Computed values

When the (110) surface of sodium mercury oxide (Na2HgO2) (I4/mmm, #139) (t_film = 9.8 Å) is calculated with PBE, the ionization potential is 4.82 eV.

When an ultrathin sheet of lithium copper hafnium selenide (LiCuHf2Se5) (Cmcm, #63) (thickness of 2 layers) is calculated with LDA, the ionization potential is 4.82 eV.

When ordered Cd0.5Hg0.5Se(11-20) surface (P3m1, #156) (t_film = 8.8 Å) is calculated with PBE, the ionization potential is 5.66 eV.

When an ultrathin sheet of ordered Sn0.25Ge0.75S is calculated with rSCAN (remark: doubtful: it relaxed to a cell whose proportions differ from the given one's by over 8%), the ionization potential is 5.41 eV.

We ran LDA on an ultrathin sheet of Bi2Sb4Se3Te6 (C2/m, #12) (layer number N = 1) and found that its ionization potential is 5.13 eV.

When rutile tin(IV) oxide(100) surface (P42/mnm, #136) (t_film = 4.8 Å) is calculated with PBE+D3(BJ), the ionization potential is 8.03 eV. Measurements on SnO2 (rutile, P42/mnm) find an ionisation energy of 8.5 eV.

When ordered In0.25Ga0.25Al0.5P(010) surface (Cm, #8) (t_film = 9.9 Å) is calculated with PBEsol, the ionization potential is 5.45 eV.

When the (110) surface of SnGeO4 (I41md) (4.6 Å film) is calculated with PBEsol, the ionization potential is 8.21 eV.

When lutetium(III) fluoride(10-10) surface (P-3m1, #164) (t_film = 13.4 Å) is calculated with LAK, the ionization potential is 9.52 eV.

When the (010) surface of magnesium tin oxide (MgSnO2) (P21/m, #11) (t_film = 3.6 Å) is calculated with PBEsol, the ionization potential is 4.77 eV.

We ran PBEsol on ordered Cd0.75Hg0.25Se0.25Te0.75(11-20) surface (R3m, #160) (t_film = 4.5 Å) and found that its ionization potential is 5.35 eV.

When an ultrathin sheet of BaSnPCl is calculated with PBEsol (remark: doubtful), the ionization potential is 4.95 eV.

When ordered Sc0.5In0.5N(110) surface (P4/mmm, #123) (t_film = 9.2 Å) is calculated with PBE, the ionization potential is 3.88 eV.

We ran LAK on ordered AlP0.4As0.4Sb0.2(010) surface (Imm2, #44) (t_film = 8.1 Å) and found that its ionization potential is 5.11 eV.

We ran LDA on rhombohedral germanium(II) selenide(11-20) surface (t_film = 3.9 Å) and found that its ionization potential is 5.08 eV. Experiment gives GeSe (orthorhombic layered, Pnma) an ionisation energy of 5.48 eV (XPS).

When an ultrathin sheet of indium aluminum selenide (In2AlSe3) is calculated with PBEsol, the ionization potential is 5.96 eV.